PtSSe, sheet, +4.8% biaxial strain in its plane by HSE06@PBE -> calculated band gap 1.75 eV
TaVMoO₈ (No. 1) by LDA (remark: doubtful: the cell's symmetry or starting geometry may have kept it from a lower structure) -> calculated band gap 1.02 eV
MgZn₂O₃ (No. 8), (100) biaxial strain, ε = +2.4% by HSE06@PBE -> calculated band gap 3.21 eV; vs experimental value: MgZn2O3 (alloy, P63mc): band gap 3.99 eV (film, optical transmission)
ZnSnN2 (R3m), at 6 GPa by TPSS -> calculated band gap 0.00 eV